First-principles data

r²SCAN run on ZrRh2Cu (P4/mmm) finished: formation energy = -0.65 eV/atom
r²SCAN run on PbY4Te3 (I4/mmm), (100)-oriented surface (remark: on (100), next to Y) finished: energy of H2's fragments side by side in r2SCAN = 0.43 eV
HSE06 run on Sr4CaO5 (R-3m) finished: theoretical least direct gap = 4.97 eV
r²SCAN run on platinum digermanide (Pnnm), dilute-limit Pd incorporation finished: heat of solution of Pd = -0.59 eV, heat of solution of Pd at saturation = 0.24 eV, change of volume by one atom of Pd = 0.2 Å³, binding energy of Pd with a vacancy = 0.22 eV
DD-RSH-CAM with spin-orbit coupling run on C4N4Te (P2_12_12_1) finished: theoretical band gap = 3.21 eV
r²SCAN run on Co5Ir3 (C2/c), neutral V_{Ir}, in the iridium-rich limit finished: formation energy = 1.77 eV
r²SCAN run on Ir4ZnB3 (Pmmm) finished: volume = 11.5 Å³/atom; vs lab value: volume 11.44 Å³/atom (diffraction)
r²SCAN run on ZrNF (P21/c) finished: bulk modulus = 162 GPa